Simulation summary

According to r2SCAN meta-GGA, B4GaN4Sb (Imm2) has a theoretical density of 5.187 g cm⁻³, a mean nearest-neighbour distance of 1.728 Å, an a of 2.700 Å, a cell length b of 2.704 Å, a c-axis lattice parameter of 25.50 Å and an average distance from the N site to its first coordination shell of 1.598 Å.
At the r2SCAN meta-GGA level, As2GaIn2P (Cm) shows a theoretical density of 5.202 g cm⁻³, a mean nearest-neighbour distance of 2.465 Å, an a of 13.79 Å, a cell length b of 4.160 Å, a c-axis lattice parameter of 5.908 Å and a ∠(a, c) of the conventional cell of 115.2 degrees.
At the r2SCAN meta-GGA level, Ag2BaPtSi (I4mm) shows a theoretical density of 8.677 g cm⁻³, a mean nearest-neighbour distance of 2.621 Å, an a of 4.593 Å, a c-axis lattice parameter of 10.46 Å and a mean distance between the silver site and the 4 closest atoms of 2.734 Å.
At the r2SCAN meta-GGA level, AsGa3P2 (Cmc21) shows a theoretical density of 4.551 g cm⁻³, a mean nearest-neighbour distance of 2.373 Å, an a of 3.891 Å, a cell length b of 20.22 Å, a c-axis lattice parameter of 6.419 Å and a mean distance between the phosphorus site and the 4 closest atoms of 2.368 Å.
At the r2SCAN meta-GGA level, AgAs2Ba2Ni (P-6m2) shows a theoretical density of 6.267 g cm⁻³, a mean nearest-neighbour distance of 2.820 Å, an a of 4.387 Å, a c-axis lattice parameter of 9.398 Å and a mean distance between the silver site and the 3 closest atoms of 2.533 Å.
At the r2SCAN meta-GGA level, MoW3O8 (Pm-3m) shows a theoretical density of 10.72 g cm⁻³, a mean nearest-neighbour distance of 2.136 Å, an a of 4.934 Å, an avg. distance from Mo to its 8 NNs of 2.140 Å and an avg. distance from W to its 8 NNs of 2.135 Å.
According to r2SCAN meta-GGA, BeCd4SeTe4 (R3m) has a theoretical density of 5.542 g cm⁻³, a mean nearest-neighbour distance of 2.667 Å, an a of 4.445 Å, a c-axis lattice parameter of 55.05 Å and a mean distance between the beryllium site and the 4 closest atoms of 2.599 Å.
At the r2SCAN meta-GGA level, CaMnSn (P4/nmm) (remark: not the ground state) shows a theoretical density of 4.611 g cm⁻³, a mean nearest-neighbour distance of 2.987 Å, an a of 4.533 Å, a c-axis lattice parameter of 7.492 Å and a mean distance between the manganese site and the 4 closest atoms of 2.831 Å. Measurements on it find a = 4.484, c = 7.499 Å (diffraction).
At the r2SCAN meta-GGA level, Ta5Cr (P4/mmm) shows a theoretical density of 15.63 g cm⁻³, a mean nearest-neighbour distance of 2.771 Å, an a of 3.208 Å, a c-axis lattice parameter of 9.879 Å and a mean distance between the chromium site and the 8 closest atoms of 2.711 Å.
According to DFT (PBEsol), CaGaN (P4/nmm) has a theoretical density of 4.412 g cm⁻³, a mean nearest-neighbour distance of 2.027 Å, an a of 3.534 Å, a c-axis lattice parameter of 7.464 Å and a mean distance between the calcium site and the 5 closest atoms of 2.481 Å. As measured, it has a = 3.57, c = 7.558 Å (Z phase, filled θ-CuTi type). As measured, CaGaN (phase not stated) has a density of 4.268 g/cm³ (tetragonal, X-ray density).
At the r2SCAN meta-GGA level, Cu2HgS2SeSnTe (Cm) shows a theoretical density of 6.135 g cm⁻³, a mean nearest-neighbour distance of 2.424 Å, an a of 8.236 Å, a cell length b of 8.219 Å, a c-axis lattice parameter of 7.026 Å and a ∠(a, c) of the conventional cell of 125.3 degrees.
At the r2SCAN meta-GGA level, LuNi2Sb2Y (P-4m2) shows a theoretical density of 8.383 g cm⁻³, a mean nearest-neighbour distance of 2.713 Å, an avg. distance from Y to its 4 NNs of 2.736 Å and an avg. distance from Lu to its 4 NNs of 2.702 Å.
According to r2SCAN meta-GGA, BaPb3S6Zn2 (C2/m) has a theoretical density of 5.868 g cm⁻³, a mean nearest-neighbour distance of 2.583 Å, an a of 7.324 Å, a cell length b of 12.40 Å, a c-axis lattice parameter of 6.981 Å and a ∠(a, c) of the conventional cell of 105.0 degrees.
At the r2SCAN meta-GGA level, Zr3Sn (Pm-3m) shows a theoretical density of 7.311 g cm⁻³, a mean nearest-neighbour distance of 3.158 Å, an a of 4.467 Å and a mean distance between the zirconium site and the 12 closest atoms of 3.158 Å.
At the rVV10 level, Au2Br3Cl (Pm) shows a theoretical density of 6.512 g cm⁻³, a mean nearest-neighbour distance of 2.582 Å, an a of 6.809 Å, a cell length b of 3.792 Å, a c-axis lattice parameter of 7.209 Å and a ∠(a, c) of the conventional cell of 113.5 degrees.
According to r2SCAN meta-GGA, Hf3Mg3NiPd5 (Cmm2) (at 16 GPa) has a theoretical density of 10.96 g cm⁻³, a mean nearest-neighbour distance of 2.630 Å, a d_min(Mg–first shell) of 2.619 Å and a ΔV/V_0 of -11.19 %.
According to r2SCAN meta-GGA, CaO2Sr (P4/mmm) (3 + 3 superlattice) has a theoretical density of 4.229 g cm⁻³, a mean nearest-neighbour distance of 2.421 Å, an a of 3.546 Å, a c-axis lattice parameter of 14.96 Å, an avg. distance from Sr to its 6 NNs of 2.539 Å and an avg. distance from Ca to its 6 NNs of 2.467 Å.
According to r2SCAN meta-GGA, Cl2F4ScTl (C2/m) has a theoretical density of 4.579 g cm⁻³, a mean nearest-neighbour distance of 2.136 Å, a cell length b of 6.448 Å, a ∠(a, c) of the conventional cell of 119.4 degrees and a mean distance between the scandium site and the 4 closest atoms of 1.988 Å.
According to r2SCAN+D3(BJ), SeTeV4 (Imma) has a theoretical density of 6.691 g cm⁻³, a mean nearest-neighbour distance of 2.565 Å, an a of 4.469 Å, a cell length b of 4.495 Å, a c-axis lattice parameter of 20.28 Å and an avg. distance from Se to its 5 NNs of 2.513 Å.
According to r2SCAN meta-GGA, AgC2GaV4 (P-6m2) has a theoretical density of 6.935 g cm⁻³, a mean nearest-neighbour distance of 2.194 Å, an a of 2.915 Å, a c-axis lattice parameter of 13.19 Å and a mean distance between the silver site and the 12 closest atoms of 2.891 Å.
At the r2SCAN meta-GGA level, KYO2 (P63/mmc) shows a theoretical density of 4.147 g cm⁻³, a mean nearest-neighbour distance of 2.425 Å, an a of 3.451 Å, a c-axis lattice parameter of 12.42 Å and a mean distance between the yttrium site and the 6 closest atoms of 2.303 Å.
According to r2SCAN meta-GGA, AlO4Ta (I41/a) has a theoretical density of 7.858 g cm⁻³, a mean nearest-neighbour distance of 1.817 Å, an a of 4.763 Å, a c-axis lattice parameter of 10.13 Å and a mean distance between the aluminum site and the 8 closest atoms of 2.212 Å. As measured, AlO4Ta (alumotantite, Pbcn) has a density of 7.47 g/cm³.
According to HSE06 hybrid DFT, As2CaO8Sn (C2/m) has a theoretical density of 4.376 g cm⁻³, a mean nearest-neighbour distance of 1.755 Å, an a of 8.250 Å, a cell length b of 5.532 Å, a c-axis lattice parameter of 7.261 Å and a ∠(a, c) of the conventional cell of 90.60 degrees.
At the r2SCAN meta-GGA level, BaGa2Ge2La (P-3m1) shows a theoretical density of 6.050 g cm⁻³, a mean nearest-neighbour distance of 2.775 Å, an a of 4.255 Å, a c-axis lattice parameter of 9.819 Å and a mean distance between the gallium site and the 3 closest atoms of 2.524 Å.
At the r2SCAN meta-GGA level, GeMg2N4Zr (Pmn21) shows a theoretical density of 4.336 g cm⁻³, a mean nearest-neighbour distance of 1.941 Å, an a of 6.745 Å, a cell length b of 5.857 Å, a c-axis lattice parameter of 5.206 Å and a mean distance between the zirconium site and the 4 closest atoms of 2.083 Å.
According to DFT (PBEsol), NiSbY (F-43m) (-1.2% biaxial strain in the (001) plane) has a theoretical density of 7.391 g cm⁻³, a mean nearest-neighbour distance of 2.699 Å, a d_min(Y–first shell) of 2.699 Å, a distance from Y to its farthest first-shell neighbor of 2.699 Å and a perpendicular strain ε_⊥ along the (001) normal of 0.578 %.
At the r2SCAN meta-GGA level, GeSb4SnZn2 (I-4) shows a theoretical density of 5.597 g cm⁻³, a mean nearest-neighbour distance of 2.661 Å, an a of 6.216 Å, a c-axis lattice parameter of 12.43 Å and a mean distance between the antimony site and the 4 closest atoms of 2.693 Å.
At the r2SCAN meta-GGA level, Au2C2Fe3Mn (Pm) shows a theoretical density of 11.40 g cm⁻³, a mean nearest-neighbour distance of 2.140 Å, an a of 5.000 Å, a cell length b of 2.885 Å, a c-axis lattice parameter of 6.681 Å and a ∠(a, c) of the conventional cell of 104.6 degrees.
At the r2SCAN meta-GGA level, Ga5PdSc (P4/mmm) shows a theoretical density of 6.905 g cm⁻³, a mean nearest-neighbour distance of 2.640 Å, an a of 4.266 Å, a c-axis lattice parameter of 6.608 Å and a mean distance between the palladium site and the 8 closest atoms of 2.553 Å.
At the r2SCAN meta-GGA level, GaN3Sc2 (Cmcm) shows a theoretical density of 5.162 g cm⁻³, a mean nearest-neighbour distance of 2.131 Å, an a of 4.476 Å, a cell length b of 13.04 Å, a c-axis lattice parameter of 4.448 Å and a mean distance between the gallium site and the 6 closest atoms of 2.192 Å.
According to r2SCAN meta-GGA, zinc-blende InSb (F-43m) (+1.2% uniaxial strain along [001]) has a theoretical density of 5.551 g cm⁻³, a mean nearest-neighbour distance of 2.843 Å, a d_min(In–first shell) of 2.843 Å, a distance from In to its farthest first-shell neighbor of 2.843 Å and a mean transverse strain ε_trans of -0.366 %. Measurements on unstrained InSb (F-43m) find a density of 5.77 g/cm³ (300 K).
At the r2SCAN meta-GGA level, AgPdSn (Amm2) shows a theoretical density of 9.974 g cm⁻³, a mean nearest-neighbour distance of 2.780 Å, an a of 3.050 Å, a cell length b of 4.578 Å, a c-axis lattice parameter of 7.940 Å and a mean distance between the palladium site and the 7 closest atoms of 2.877 Å.